Calculated properties

PBE0@PBE predicts that the (010) surface of In2GaAlAs3P in Cm (6.2 Å film) has a calculated minimum direct band gap of 1.914 eV. PW91 gives monoclinic LaBa2TaO6 in No. 12 a calculated minimum direct band gap of 3.741 eV. PBEsol+D3(BJ) predicts that rhombohedral Sr2F3Cl(11-20) in No. 160 (6.3 Å film) has a calculated minimum direct band gap of 5.353 eV. PBE+D4 predicts that the (010) surface of H-LaBO3 in P21/m (5.1 Å film) has a calculated minimum direct band gap of 3.642 eV. PBE predicts that tetragonal Na3BiO4(100) in No. 121 (7.9 Å film) has a calculated minimum direct band gap of 0.666 eV. As measured, bulk Na3BiO4 (monoclinic, P2/c) has a band gap of 2.61 eV (powder). HSE03 predicts that the (010) surface of SnGe2Te3 in Cm (6.4 Å film) has a calculated minimum direct band gap of 0.781 eV. HSE06 predicts that the (101) surface of TlInSe2 in I4/mcm (5.1 Å film) has a calculated minimum direct band gap of 2.448 eV. Experiment gives TlInSe2 (TlSe type, I4/mcm) a smallest direct gap of 1.36 eV (single crystal, forbidden direct transition, extrapolated to zero pressure, optical absorption). LDA gives monoclinic Tl2BiSbSe4(010) in No. 12 (4.2 Å film) a calculated minimum direct band gap of 1.457 eV. PBE+D3(BJ) predicts that a sheet of In2SeS in R3m (1 layer) has a calculated minimum direct band gap of 1.855 eV. PBE predicts that the (11-20) surface of CuPt-ordered Ga2AsSb in R3m (4.2 Å film) has a calculated minimum direct band gap of 1.627 eV. Experiment gives bulk GaAs0.5Sb0.5 (alloy, F-43m) a band gap of 0.81 eV. HSE06@PBE gives monoclinic Bi5SbTe9 in No. 8 a calculated minimum direct band gap of 0.494 eV. HSEsol gives the (010) surface of Al5PAs3Sb in Imm2 (4.1 Å film) a calculated minimum direct band gap of 2.140 eV. r2SCAN gives a (11-20) slab of GaAlSbBi (about 9 Å thick (on the ordered crystal's own axes)) a calculated minimum direct band gap of 0.981 eV. PBE0@PBE predicts that rutile magnesium fluoride(001) (7.7 Å film) has a calculated minimum direct band gap of 8.875 eV. Measurements on bulk MgF2 (P42/mnm) find an optical gap of 11.8 eV (single crystal, approximate one-photon absorption edge). HSE06@PBE gives the (010) surface plane of monoclinic HfZrO4 (HZO) in No. 11 (3.6 Å film) a calculated minimum direct band gap of 5.474 eV. PBE gives monoclinic InSb3Se2Te4(010) in No. 8 (4.2 Å film) a calculated minimum direct band gap of 1.382 eV. PBEsol gives the (001) surface plane of tetragonal MgC2 (magnesium acetylide) in No. 139 (8.4 Å film) a calculated minimum direct band gap of 2.861 eV. AM05 predicts that 3C-silicon carbide(110) in No. 216 (15.4 Å film, hydrogen-capped) has a calculated minimum direct band gap of 1.569 eV. In experiments on bulk SiC (3C, F-43m), the smallest direct gap is 6.0 eV (298 K). PBE0@PBE predicts that SnSi2Ge3 in Imm2 has a calculated minimum direct band gap of 1.844 eV. HSE06 predicts that the (001) surface of Si in Ia-3 (6.7 Å film, hydrogen-capped) has a calculated minimum direct band gap of 1.766 eV. As measured, bulk Si (BC8, Ia-3) has a band gap of 0.03 eV (direct). PBEsol gives rhombohedral germanium selenide in No. 160 a calculated minimum direct band gap of 0.270 eV. In experiments on GeSe (orthorhombic layered, Pnma), the smallest direct gap is 1.21 eV (300 K, photoreflectance). PBE predicts that chalcopyrite CuGaS2 in I-42d has a calculated minimum direct band gap of 0.875 eV. As measured, it has a band gap of 2.38 eV (chalcopyrite, 298 K). HSE06@PBE predicts that monoclinic InAlP2(010) in No. 8 (4.0 Å film) has a calculated minimum direct band gap of 2.910 eV. When Al0.5In0.5P (alloy, F-43m) is measured, the smallest direct gap is 2.61 eV (film, 6e+17 carriers per cm³, p-type cladding layer in laser structure, photoreflectance). PBE0@PBE gives the (11-20) surface of wurtzite AlN in P63mc (7.8 Å film) a calculated minimum direct band gap of 4.633 eV. As measured, bulk AlN (P63mc) has a band gap of 5.9 eV.